Calculated properties

DFT (r2SCAN) gives the (010) surface of YVB4 [Pbam] a surface energy γ of 2.80 J m-2.
DFT (r2SCAN) gives siliceous ferrierite (silica) [#71] a r2SCAN electronic dielectric constant of 1.88. Experimentally, SiO2 (amorphous) has an electronic permittivity of 2.25.
r2SCAN+U+rVV10 predicts that LuO$_4$W [#13] has a magnetic moment of 0.00 Bohr magnetons per atom.
DFT (r2SCAN) gives B$_{53}$MgY$_{27}$ [#187] a formation energy of -0.58 eV per atom.
hybrid DFT (HSE06) predicts that O$_8$Sn$_3$Ti [#71] has a cell volume per atom of 11.6 Å^3/atom.
DFT (r2SCAN) gives La3Zn2 [P4/mbm] a bulk elastic modulus of 38 GPa.
DFT (r2SCAN) gives AlLaSi$_2$ [#164] a magnetic moment of 0.00 Bohr magnetons per atom.
DFT (r2SCAN) gives Mg$_8$Tl [#139] a cell volume per atom of 22.5 Å^3/atom.
r2SCAN+rVV10 gives palladium iodate [#61] a magnetic moment of 0.00 Bohr magnetons per atom.
DFT-PBEsol gives PdSe2 [C2/c] (compare: elements) a volume calculated with the PBEsol functional of 19.16 Å^3/atom and a PBEsol formation enthalpy ΔH$_f$ at 0 K of -0.338 eV per atom. In the lab, PdSe2 (Pbca) shows a volume of 21.20 Å³/atom (diffraction).
DFT (r2SCAN) gives Co$_{15}$Ga$_2$Y$_2$(11$\bar{2}$3) surface [#166] a surface energy γ of 2.00 J m-2.
PET-MAD, by classical dynamics gives GeHf$_3$ [#86] (temperature: 1200) a mean α$_L$ (300–1200 K) from uMLIP molecular dynamics of 8.3 10⁻⁶/K.
r2SCAN+rVV10 gives Ag$_{32}$IrSe$_{32}$Sn$_7$ [#8] a magnetic moment of 0.00 Bohr magnetons per atom.
DFT-PBEsol gives SrRu2As2 [I4/mmm] a magnetic moment of 0.00 Bohr magnetons per atom.
DFT (r2SCAN) predicts that AlCuMg$_{30}$O$_{32}$ [#123] (remark: no self-trapped carrier was found) has an electron self-trapping energy of 0.00 eV.
DFT (r2SCAN) gives Al$_9$Rh$_3$Tm$_2$ [#63] a density of 6.48 g/cc, a signed distance to the hull of all other phases (positive above) of -99 meV per atom and a DOS at the Fermi level of 0.32 per eV per atom.
DFT (r2SCAN) gives PtZnZr(0 0 1) surface [#63] a non-dissociative H$_2$O adsorption energy with the r2SCAN functional of -1.02 eV.
hybrid DFT (HSE06) gives MgCdO2 [R-3m] (remark: or more) a minimum vertical separation between the two lowest conduction bands near the CBM (HSE06) of 3 eV.
r2SCAN, against HSE06's band edges predicts that Rb on Ba's site in BaTi5O11 [P21/c] has a depth of the donor charge transition level from the CBM of 3.06 eV, an acceptor ionisation energy (E$_A$ − E$_V$) of 1.22 eV and a depth ΔE of the deepest defect level from the closer of E$_c$ and E$_v$ of 1.22 eV.
DFT (r2SCAN) predicts that HfN$_3$Zr$_2$ [#164] has a formation energy of -1.92 eV per atom.
RPBE predicts that the (001) surface of BaNb7O9 [P4/mmm] has a RPBE E$_{ad}$(CO) of -0.735 eV.
DFT (r2SCAN) gives antiperovskite Fe$_3$NRh a formation energy of -0.14 eV per atom.
HSE06 without dispersion (on r2SCAN+rVV10's structures) gives NiSe$_4$Ta$_2$ [#164] (scheme: MBD-FI, parts: layers) a HSE06 exfoliation energy without dispersion correction of -1.3 meV/Å².
DFT (r2SCAN) predicts that Ir$_{31}$Ti [#221] (no spin) has a formation energy of -0.08 eV per atom.